Computed values

DFT (r2SCAN) run on HfFeP (Pnma) finished: a = 6.218 Å, lattice constant b = 3.715 Å, unit-cell edge length c = 6.971 Å; vs experiment: a = 6.247, b = 3.718, c = 7.137 Å (on the paper's own axes)
DFT (r2SCAN) run on tetragonal Ir3InAl2 intermetallic (P4/mmm), Si_In, 1 out of 4 finished: a = 2.968 Å, unit-cell edge length c = 9.707 Å, ⟨d_NN⟩ (dopant site, 14-fold coordination) = 2.888 Å, relative variation of the volume per atom = -2.096 %
DFT (r2SCAN) run on Y3ZrRh4 (P4/mmm), Sr substituting for Y (14-fold site), 1 in 12 finished: a = 3.353 Å, unit-cell edge length c = 13.92 Å, ⟨d_NN⟩ (dopant site, 14-fold coordination) = 3.227 Å, relative variation of the volume per atom = 0.775 %
DFT (r2SCAN) run on monoclinic W2MoAl8 intermetallic (C2/m), Hg_Al (next to 7 Al and 5 W), 1 out of 24 finished: a = 9.190 Å, lattice constant b = 3.682 Å, unit-cell edge length c = 9.998 Å, ⟨d_NN⟩ (dopant site, 12-fold coordination) = 2.849 Å, relative variation of the volume per atom = 1.128 %